crystal	symmetry	case	method	remark	result	observed
monoclinic Al4N2PSb	Pm	-	DFT (PBEsol)	-	cell parameter a 5.809 Å; b-axis length 3.522 Å; c lattice constant 6.301 Å; density ρ 3.720 g/cm^3; average distance from each atom to its closest neighbor 2.064 Å; conventional unit-cell parameter β 91.25 degrees	-
KBiS2	P-3m1	-	HSE06 hybrid DFT	-	calculated Eg (direct) 2.458 eV	KBiS2 (alloy, Fm-3m): band gap 1.23 eV (diffuse reflectance)
LiAlH2	Cmcm	-	PET-OMat-S (machine-learned potential)	doubtful: it relaxed to a cell whose proportions differ from the given one's by over 8%	V/N 13 Å^3/atom	-
tetragonal Y6Pd2LiZn3 intermetallic	I4mm	on the lattice of Y6Pd2LiAg3	BLYP	-	near-Fermi-level density of states (DOS, window half-width ≈ 0.4 eV) 0.780 states/eV per atom	-
trigonal TaV5 intermetallic	P-3m1	-	DFT (PBEsol)	without LO-TO splitting	top zone-centre optical mode 265 cm⁻¹	-
IrCu2Al	F-43m	-	r2SCAN+rVV10	-	near-Fermi-level density of states (DOS, window half-width ≈ 0.2 eV) 0.338 states/eV per atom; average electron speed at the Fermi level 7.532 10⁵ m/s	-
trigonal TiSi2C3	P3m1	-	DFT-LDA	doubtful: it includes the strain energy of another functional's geometry	heat of formation -0.1 eV atom⁻¹	-
tetragonal titanium copper antimonide (TiCu5Sb)	P4/mmm	-	DFT (PBEsol)	-	near-Fermi-level density of states (DOS, window half-width ≈ 0.2 eV) 0.710 states/eV per atom; C11 112.0 GPa; C12 141.1 GPa; C13 100.6 GPa; C33 170.8 GPa; C44 48.62 GPa	-
Ca2ZnTe3	P-3m1	-	HSE06 hybrid DFT	-	me* 0.34 m_e	-
WTiC2	R-3m	-	r2SCAN+SOC	-	near-Fermi-level density of states (DOS, window half-width ≈ 0.2 eV) 0.297 states/eV per atom; average electron speed at the Fermi level 6.167 10⁵ m/s	-
tetragonal barium niobium tin oxide (Ba2NbSnO6)	P4/mmm	-	MACE-MPA-0 (machine-learned potential)	-	lowest ω_opt(Γ) (< 0 if imaginary) 72.46 cm⁻¹	-
trigonal hafnium zirconium selenide (HfZr4Se10)	P-3m1	+1% uniaxial strain along [11-20]	rVV10	-	V/N 26 Å^3/atom	-
B19 TiPt	-	+4.5% uniaxial strain along [001]	vdW-DF3-opt1	without LO-TO splitting	top zone-centre optical mode 258 cm⁻¹	-
orthorhombic plumbous iodide	Cmc21	-	BEEF-vdW	-	V/N 48 Å^3/atom	PbI2 (R-3m): volume 41.84 Å³/atom (diffraction)
IrPTe	Pca21	-	PET-MAD-S 1.6 (machine-learned potential)	-	lowest ω_opt(Γ) (< 0 if imaginary) 106.9 cm⁻¹; orientation-averaged phonon thermal conductivity at 300 K 30.08 W/(m·K); κl,avg (300 K, no isotope scattering) 32.27 W/(m·K)	-
monoclinic La3Y2LuSb3P3	Cm	-	r2SCAN meta-GGA	-	density ρ 5.982 g/cm^3; average distance from each atom to its closest neighbor 2.964 Å; cell parameter a 7.444 Å; b-axis length 12.89 Å; c lattice constant 7.522 Å; conventional unit-cell parameter β 109.3 degrees	-
tetragonal In2AlNAs2	I-4m2	+1% biaxial strain in the (001) plane	r2SCAN meta-GGA	without LO-TO splitting	top zone-centre optical mode 422 cm⁻¹	-
tetragonal cesium silver telluride (CsAgTe)	P4/nmm	-	DFT (PBEsol)	-	heat of formation -0.6 eV atom⁻¹	-
tetragonal magnesium aluminum selenide (MgAl2Se4)	I-42m	-1.5% biaxial strain in the (001) plane	QSGW	-	calculated Eg 4.1 eV	-
ZnIn2GeN4	I-42m	-	DFT (PBEsol)	-	heat of formation -0.1 eV atom⁻¹	-
cubic magnesium mercury sulfide (Mg3HgS4)	P-43m	+3% biaxial strain in the (110) plane, other dimensions held	MACE-MPA-0 (machine-learned potential)	-	total energy per atom referenced to zero strain 15.84 meV atom⁻¹; avg. in-plane stress (+ = tension) 3.294 GPa	-
hexagonal Zr4SnC2As	P-6m2	-	DFT (PBEsol)	-	V/N 17 Å^3/atom	-
Cr6PdPtN2	Fm-3m	+2.25% shear strain between [001] and [110]	HSE06 hybrid DFT	-	calculated Eg 0.0 eV	-
Sc2S2Se	R-3m	-	vdW-DF-cx	without LO-TO splitting	top zone-centre optical mode 352 cm⁻¹	-
monoclinic Cu2HgSnSSe3	Cm	-	HISS+SOC	-	V/N 24 Å^3/atom	-
In3GaP3As	Cm	-	MACE-MPA-0 (machine-learned potential)	-	lowest ω_opt(Γ) (< 0 if imaginary) 55.20 cm⁻¹	-
hexagonal IrZnGa intermetallic	P-62m	-	DFT-LDA	-	near-Fermi-level density of states (DOS, window half-width ≈ 0.2 eV) 0.384 states/eV per atom	-
CsIO3	Pmn21	-	PBE0-1/3+SOC	without LO-TO splitting	top zone-centre optical mode 851 cm⁻¹	-
rhombohedral diruthenium trioxide	R-3c	-	PBEsol+DMFT	-	largest long-lived d-shell local moment in the paramagnetic state 0.207 Bohr magnetons; instantaneous d-shell moment (maximum over sites) 1.333 Bohr magnetons; ratio of the quasiparticle effective mass to the band mass 1.317	-
cubic lithium copper titanium telluride (LiCu3TiTe4)	P-43m	-	DFT (PBEsol)	-	C44 14.15 GPa; Poisson's ratio νH in the Hill approximation 0.346; vL (polycrystal) 3.343 km s⁻¹; transverse wave speed cT in a polycrystalline solid 1.620 km s⁻¹; Debye temperature ΘD from the average sound velocity 187.7 K	-
monoclinic GeSO	Cm	-	DFT-LDA	doubtful: it includes the strain energy of another functional's geometry	excess enthalpy over a mechanical mixture of P63mc GeS2 and P63mc GeO2 99.07 meV atom⁻¹	-
beta-W-type Nb3In	-	-	r2SCAN+SOC	-	V/N 19 Å^3/atom	volume 18.64 Å³/atom (diffraction)